YB₆ (yttrium hexaboride) in Pm-3m, #221 (pressure: 10 GPa) was studied in r2SCAN, where its volume equals 9.3 A^3/atom.
MgZnO2 in R-3m (+0.8% uniaxial strain along [1-100]) was studied in rigid-ion Morse (force field), where its volume equals 9.3 A^3/atom.
ZrPtGe (zirconium platinum germanide) in F-43m, #216 (pressure: 6 GPa) was studied in SCAN, where its volume equals 18.4 A^3/atom. Experimentally, ZrPtGe (Pnma) at ambient pressure has a volume of 16.91 Å³/atom (295 K, diffraction).
Within r2SCAN, BeF2 in Fm-3m is found to have a volume of 7.7 A^3/atom. As measured, BeF2 (P6222) has a volume of 12.43 Å³/atom (diffraction).